Computed values

DFT (PBEsol) gives Sc5GeSeS4 [No. 12] a calculated bandgap of 0.0 eV.
HSE06 hybrid DFT predicts that InAuGeSe2S2 [No. 5] has a calculated bandgap of 1.8 eV.
GW (G0W0@r²SCAN) predicts that Sn4HfS8Se2 [No. 12] has a calculated bandgap of 1.4 eV.
GLLB-SC gives Li3SeH [Pm-3m] (+1% biaxial strain in the (111) plane, other dimensions held) a calculated bandgap of 6.0 eV.
DFT-LDA predicts that Co6PdFe [Pmm2] has a calculated bandgap of 0.0 eV.
r2SCAN meta-GGA gives Sr2ScBiO6 [Fm-3m] a calculated bandgap of 2.7 eV.
MN12-SX predicts that Pt7Hf [No. 225] has a calculated bandgap of 0.0 eV.
vdW-DF-C09 gives In2CuNi2Pd [No. 65] a calculated bandgap of 0.0 eV.
rSCAN predicts that hexagonal Be3N2 (+3% (0001) biaxial strain, out-of-plane dimension fixed) has a calculated bandgap of 4.1 eV. Experiment gives Be3N2 (Ia-3) a band gap of 3.8 eV (film, ellipsometry).
vdW-DF-C09 gives HfZnLaAs3 [No. 11] a calculated bandgap of 0.0 eV.
LDA (VWN) predicts that Ni5Mn4 [No. 139] (remark: not the ground state) has a calculated bandgap of 0.0 eV.
evGW0@PBEsol predicts that Hf2Al2O7 [No. 12] has a calculated bandgap of 5.7 eV.
WC predicts that Sr4Au4AsPBi2 [P3m1] has a calculated bandgap of 0.0 eV.
optB88-vdW predicts that AlBa2O3Br [No. 129] has a calculated bandgap of 3.1 eV.
HSE06 hybrid DFT gives ZnPt3La2Sb4 [No. 115] a calculated bandgap of 0.0 eV.
HSE06 hybrid DFT gives AgIr8 [No. 139] a calculated bandgap of 0.0 eV.
HSEsol gives Ti3S2SeTe3 [R3] (on the lattice of Hf3S2SeTe3) a calculated bandgap of 0.4 eV.
HSE06+D3(BJ) predicts that C4H5BrN2O [No. 2] has a calculated bandgap of 5.2 eV.
PBEsol+DMFT predicts that MnSr2Br6 [No. 148] (at the lattice parameters of Ca2MnBr6) has a calculated bandgap of 4.4 eV.
PBEsol+SOC predicts that PrAg3Sb2 [P-3m1] has a calculated bandgap of 0.0 eV.
rev-vdW-DF2 gives PtGe2 [No. 58] a calculated bandgap of 0.0 eV. When PtGe2 (Pnnm) is measured, the band gap is 0 eV (metallic, no gap).
DFT-LDA gives cubic ZrO2 [No. 225] a calculated bandgap of 3.3 eV. Measurements on it find a band gap of 5.8 eV (cubic fluorite, indirect).
r2SCAN meta-GGA predicts that ScCsTe2 [No. 40] has a calculated bandgap of 1.8 eV.
EV93 predicts that YRh2P2 [P4/nmm] (-1% uniaxial strain along [001]) has a calculated bandgap of 0.0 eV.